Formula; Space group; Case; Method; Remark; Result; experiment
Se1 Zn1; -; +3% [001] uniaxial strain, lateral dimensions fixed; r2SCAN+D3(BJ)-ATM; -; ε(0) 9.7; unstrained Se1 Zn1 (F-43m): static permittivity 8.8
InGaO3 II; -; under +0.75% shear between [0001] and [11-20]; DFT-HSE06; -; theoretical bandgap energy 3.28 eV; unstrained InGaO3 (β-Ga2O3 type, C2/m): band gap 3.3 eV (approximate)
W3N2; R-3m; -; MS-PBEl; -; density of states within about 0.2 eV of the Fermi energy 0.477 states/eV per atom; -
rhombohedral F6 Pb1 W1; #148; -; DFT-PBEsol; -; heat of formation -2.25 eV/atom; -
tetragonal C2 Cu1 Na1; #123; +1% [100] uniaxial strain, lateral dimensions fixed; r2SCAN+D4; without LO-TO splitting; top zone-centre optical mode 2003 cm⁻¹; -
hexagonal Ge1 La1 Si1; #191; -; MACE-MPA-0 (machine-learned potential); -; incompressibility 72 GPa; -
rocksalt InP; -; (110) biaxial strain, ε = -1%; vdW-DF-C09; -; V/N 20.6 Å^3/atom; unstrained InP (F-43m): volume 25.27 Å³/atom (diffraction)
Y2ZrN3; P-3m1; at 8 GPa; HSE12s; -; V/N 12.9 Å^3/atom; -
cubic Si1 V1; #198; -; SCAN; -; density of states within about 0.2 eV of the Fermi energy 0.444 states/eV per atom; -
monoclinic O3 Sn2; #12; -; M08-HX; -; theoretical bandgap energy 4.57 eV; -
hexagonal In1 K1 O2; #194; +2% equibiaxial strain in (11-20), other strain components zero; DFT (LDA); -; theoretical bandgap energy 2.11 eV; -
Si6GeC5; P31m; -; DFT-HSE06; -; V/N 11.7 Å^3/atom; -
orthorhombic Be2 S1 Se1; #65; -; DFT-PBEsol; -; "mean electronic dielectric constant ε∞ 5.548; directionally averaged long-wavelength refractive index 2.355"; -
SrPbSe2; R-3m; -; optB88-vdW; -; theoretical direct band gap 1.595 eV; -
tetragonal As2 Ba1 Sc2; #139; -; PET-MAD-S 1.6 (machine-learned potential); -; "G_VRH 20.75 GPa; aggregate Young's modulus Y (VRH) 54.52 GPa; elastic stiffness constant C11 94.81 GPa; elastic stiffness constant C12 33.39 GPa; elastic stiffness constant C13 27.16 GPa; elastic stiffness constant C33 77.73 GPa"; -
rhombohedral Ga1 N1 Zr2; #166; -; DFT (LDA); -; lowest q = 0 optical phonon frequency ν_opt (minus sign if imaginary) 126.4 cm⁻¹; -
trigonal C2 Nb2 Ta1 Ti1; #156; -; PET-OMAD-S (machine-learned potential); -; heat of formation -0.62 eV/atom; -
Y4Hf3ZrPb4; C2/m; on the lattice of Y4Hf3ZrSb4; HISS; -; density of states within about 0.4 eV of the Fermi energy 0.868 states/eV per atom; -
Hf2PdAg3; P4mm; -; MS-B86bl; -; density of states within about 0.2 eV of the Fermi energy 0.441 states/eV per atom; -
tetragonal Al1 Ga2 In1 P4; #111; (001) biaxial strain, ε = -0.5%; DFT-HSE06; -; theoretical direct band gap 2.318 eV; -
monoclinic As1 Ga1 In5 P1 Sb4; #8; -; r2SCAN+rVV10; -; V/N 30.8 Å^3/atom; -
MgHfF6; Fm-3m; -; DFT-r2SCAN; -; V/N 15.7 Å^3/atom; -
ZrTiSe3S3; Pm; -; rVV10; -; me* 0.46 m₀; -
trigonal Cd5 Hg3 S8; #156; (0001) biaxial strain, ε = -3%; DFT-HSE06; -; V/N 24.8 Å^3/atom; -